Q: What does DFT (LDA) give for P at the As position (P_As) (site 1 of 4) in GaAl₅As₆ (Pmm2, orthorhombic) (1-in-12 replacement) (remark: doubtful: it includes the strain energy of another functional's geometry)?
A: The substitutional energy is -0.22 eV.

Q: What does BLYP give for the (010) surface of In2AlPAs2 (Imm2) (18.7 Å film)?
A: The EA is 3.88 eV.

Task: estimate the DFT (LDA) result for a 2D sheet of ordered GeS₀.₅Se₀.₅ (P2₁/m, monoclinic) (1-layer slab).
Answer: VBM depth below vacuum 4.47 eV
Measurements on GeS0.5Se0.5 (alloy, Pnma) find an ionisation energy of 5.6 eV (XPS).

Q: What does DFT-PBEsol give for a neutral interstitial Cu atom (Cuᵢ) in Ga₂NP (P3m1, trigonal) (calculated in a cell of 36 atoms)?
A: The greatest distance moved by any host atom is 0.536 angstrom.

Q: What does DFT-PBEsol give for SnGeSi₄O₁₂ (C2, monoclinic)?
A: The calculated band gap is 3.66 eV.

Task: estimate the DFT-r2SCAN result for the WSiC₂(112̄0) surface (P3m1, trigonal) (6.2 Å thick) (remark: doubtful: it includes the strain energy of another functional's geometry).
Answer: E_surf 2.09 J/m²

Task: estimate the DFT-PBEsol result for P at the Ge position (P_Ge) (site 1 of 2) in Si₃CGe₂ (P3m1, trigonal) (1-in-8 replacement).
Answer: unit-cell edge length a 3.614 angstrom, cell parameter along the c axis 9.005 angstrom, mean distance between the dopant and its 4 nearest neighbours 2.287 angstrom and relative change in volume per atom -1.718 %

Task: estimate the DFT (LDA) result for the o-HfO₂(010) surface (Pca2₁, orthorhombic) (5.1 Å thick).
Answer: calculated band gap 3.33 eV
In the lab, bulk HfO2 (phase not stated) shows a band gap of 5.8 eV (approximate).

Q: What does r2SCAN+rVV10 give for a 2D sheet of BN (P6̄m2, hexagonal) (4L) (remark: doubtful)?
A: The EA is 1.22 eV.
Measurements on BN (cubic, F-43m) find an electron affinity of -0.3 eV.

Task: estimate the DFT-r2SCAN result for the (0001) surface of rhombohedral LaOF (R-3m) (13.4 Å film).
Answer: VBM depth below vacuum 5.79 eV

Q: What does DFT-PBE give for PdPt₂Ni₃Ge₂Si (Pm, monoclinic)?
A: The ΔEf is -0.41 eV per atom.

Task: estimate the MACE-MPA-0 (machine-learned potential) result for Mo substituting for Cr in TiCrC2 (R-3m) (1 in 7).
Answer: substitutional energy 0.19 eV

Task: estimate the DFT-HSE06 result for the rock-salt SnSe(001) surface (Fm3̄m, cubic) (8.9 Å thick) (remark: doubtful: the step to a band edge, which was taken from another method's bands, may not hold here).
Answer: calculated band gap 0.62 eV
In experiments on bulk SnSe (Pnma), the band gap is 0.85 eV (300 K, infrared absorption edge).

Q: What does vdW-DF-C09 give for a sheet of BiVC2 (P3m1) (1 layer)?
A: The ΔEf is 0.88 eV per atom.

Q: What does DFT-HSE06 give for In₄Ga₂P₃As₃ (Cm, monoclinic)?
A: The calculated band gap is 1.18 eV.

Q: What does PET-MAD-S 1.6 (machine-learned potential) give for Be at the B position (Be_B) in InAl₂BSb₄ (R3m, rhombohedral) (1-in-4 replacement)?
A: The substitutional energy is -1.47 eV.